Calculated properties

When Mg0.5Zn0.5O (alloy, P63mc) is measured, the band gap is 4.5 eV (film). HSE06 predicts that ordered Mg₀.₅Zn₀.₅O (P3m1) has a computed max. energy gap near E_F of 3.238 eV and a computed highest occupied to lowest unoccupied eigenvalue gap of 3.238 eV. PET-OMAD-S (machine-learned potential) gives the (001) face of B20 PtAl (7.4 Å film) a surface energy per unit area of 1.55 J m⁻². LAK gives the (112̄0) face of ordered SnSe₀.₅Te₀.₅ (R3̄m) (6.5 Å film) (remark: doubtful: it includes the strain energy of another functional's geometry) a surface energy per unit area of 0.36 J m⁻². PBE gives the (112̄0) face of Sr₂N (R3̄m) (5.7 Å film) a density of states within about 0.2 eV of the Fermi energy of 0.634 states/eV per atom. r2SCAN+rVV10 gives a neutral Te vacancy in Mn2SeTe (Cm) (32-atom cell) a total magnetic moment per cell of 0.000 Bohr magnetons and a largest local spin magnetic moment μ_spin of 4.341 Bohr magnetons. MACE-MPA-0 (machine-learned potential) predicts that Al₃PN₂ (Cmc2₁) has a volume of 13.3 A^3/atom. LDA gives CSi₃ (P4̄m2) a density of states within about 0.4 eV of the Fermi energy of 0.152 states/eV per atom. PBEsol predicts that SnGeBi₂Sb₂Te₈ (C2/m) (remark: doubtful: the cell and its end members may not have kept one structure) has an alloy formation enthalpy from the C2/m parent compounds GeBiSbTe₄ and SnBiSbTe₄ of 3.624 meV per atom. LDA predicts that the (11-20) surface of HfNbCN (R3m) (6.3 Å film) has an average distance from each atom to its closest neighbor of 2.099 Å, a vertical distance between the film's topmost and bottommost nuclei of 4.725 Å and a shortest interatomic distance d_min of 2.055 Å. PBE+D3 gives a two-dimensional crystal of HgGeBr₆ an ionization energy of 6.76 eV. PBE predicts that the (110) surface of Co2FeSi (Fm-3m) (7.9 Å film) has an average distance from each atom to its closest neighbor of 2.385 Å, a vertical distance between the film's topmost and bottommost nuclei of 6.042 Å and a shortest interatomic distance d_min of 2.338 Å. RPBE predicts that silicon-site arsenic (10-fold site) in CoNiSi₄ (R3̄m) (1 in 16) has a density of states within about 0.4 eV of the Fermi energy of 0.226 states/eV per atom. LDA gives InAl₂As₂Sb (P3m1) a compression modulus of 60 GPa. LDA gives the (101) face of Cu₂TlTe₂ (I4/mmm) (11.7 Å film) a density of states within about 0.2 eV of the Fermi energy of 0.439 states/eV per atom. PBE predicts that YCd4SbO4 (P4/mmm) has a formation energy of -1.20 eV per atom. HSE06@PBE predicts that the (110) face of ordered Si₁.₅Ge₀.₅C (C222₁) (13.7 Å film) has an electron affinity (EA) of 3.86 eV. LDA predicts that a neutral Nb interstitial in NaLiNb2O6 (R3) (40-atom cell, from the pure elements) has an E_form of 1.67 eV. PBE predicts that a (110)-oriented slab of CoFe (about 12 Å thick) has a lattice parameter along the a axis of 2.845 Å, a b-axis length of 4.024 Å, an average distance from each atom to its closest neighbor of 2.429 Å and a vertical distance between the top and bottom atoms of 10.11 Å. Measurements on bulk Zr0.5Ti0.5O2 (alloy, Pbcn) find a band gap of 3.65 eV (diffuse reflectance at room temperature). r2SCAN+D3(BJ) predicts that the (110) face of ordered Zr₀.₅Ti₀.₅O₂ (C2/m) (11.0 Å film) has a computed min. direct gap of 3.729 eV. PBE0@PBE predicts that the (010) face of BeZn₂S₂Se (Imm2) (22.2 Å film) has a computed min. direct gap of 4.427 eV. PBE predicts that antimony-site silicon (next to 1 Cu and 3 Mg) in SrMgCuSb₂ (P3m1) (1 in 12) has a density of states within about 0.4 eV of the Fermi energy of 0.463 states/eV per atom. PBE gives a neutral Sn vacancy (site 2 of 2) in Sn4Ge2HfSiO16 (Fmmm) (24-atom cell) an average outward displacement of the defect's nearest neighbors of 0.058 Å and a maximum host-atom displacement of 0.078 Å. As measured, Ni0.5Pt0.5 (alloy, Fm-3m) has an ordered moment of 0.28 μB (for Ni, magnetic diffuse neutron scattering). PBEsol gives L10 NiPt (P4/mmm) a density of states within about 0.2 eV of the Fermi energy of 1.500 states/eV per atom, an average Fermi velocity of 3.270 10⁵ m/s, a spin polarization near the Fermi level of -50.40 % and a largest local spin magnetic moment μ_spin of 0.751 Bohr magnetons. SevenNet-l3i5 (machine-learned potential) predicts that the (112̄0) face of AlB₂P₂As (P3m1) (5.0 Å film) has a surface energy per unit area of 0.93 J m⁻².